Simulation summary

Formula & Space group & System & Method & Remark & Result & experimental value \\
\hline
Li$_2$TlAlSe$_4$ (lithium thallium aluminum selenide) & I$\bar{4}$ & ε$_{biax}$ = -1% in the (001) plane & DFT-HSE06 & - & theoretical E$_g$ 2.38 eV & - \\
As2OSeS & P1 & -2.4% biaxial strain in the (010) plane, other dimensions held & DFT (LDA) & - & theoretical E$_g$ 0.48 eV & - \\
Cs2Rb2AuI3 & Cmmm & - & PET-MAD-S 1.6+D3(BJ) (machine-learned potential) & - & mean atomic volume 50.3 Å3/atom & - \\
GaBrI2 & P-1 & - & r2SCAN+D3(BJ) & - & harmonic average of the effective mass of holes over crystal directions 1.606 m_0 & - \\
Al$_4$S$_4$BrClI$_2$ & P1 & - & SCAN0 & - & theoretical E$_g$ 3.80 eV & - \\
Al$_6$GaN$_3$As$_4$ & R3m & - & r2SCAN+SOC & - & density of states N(E) averaged over approximately E$_F$ ± 0.4 eV 0.054 states/eV per atom & - \\
Ta$_5$W intermetallic & P2/m & - & DFT (LDA) & - & density of states N(E) averaged over approximately E$_F$ ± 0.4 eV 1.143 states/eV per atom & - \\
hexagonal diamond Si & - & ε$_{biax}$ = +0.75% in the (0001) plane & DFT-HSE06 & - & theoretical E$_g$ 0.99 eV & unstrained Si (4-layer polytype, P63/mmc): band gap = 1.2 eV (optical transmission) \\
TlAlPAs & P$\bar{4}$m2 & - & DSH & - & theoretical E$_g$^dir 0.886 eV & - \\
CrAl2Ga2 & Fmmm & - & SCAN & doubtful: the cell and its end members may not have kept one structure & mixing energy relative to CrGa$_4$ and CrAl$_4$ in the Im$\bar{3}$m structure -2.160 meV per atom & - \\
LaNbO$_4$ (lanthanum niobium oxide) & I4$_1$/amd & - & DFT-r2SCAN & - & mean atomic volume 16.5 Å3/atom & LaNbO4 (C2/c): volume = 13.95 Å³/atom (diffraction) \\
ZnTiF6 & Fm-3m & +1.5% biaxial strain in the (001) plane & DFT-r2SCAN & - & theoretical E$_g$^dir 4.745 eV & - \\
Ca$_2$AuAg intermetallic & Fm$\bar{3}$m & - & DFT-PBEsol & - & E$_f$ -0.52 eV per atom & - \\
SrMn2As2 & I4/mmm & at 0.5 GPa & r2SCAN+rVV10 & - & mean atomic volume 21.2 Å3/atom & - \\
MoPt$_2$ intermetallic & Immm & -1% [100] uniaxial strain & DFT-r2SCAN & - & lowest q = 0 optical phonon frequency ν$_{opt}$ (minus sign if imaginary) 108.2 1/cm & - \\
RbIrS$_2$ & R$\bar{3}$m & on the lattice of CsIrS2 & DFT-HSE06 & - & theoretical E$_g$^dir 2.438 eV & - \\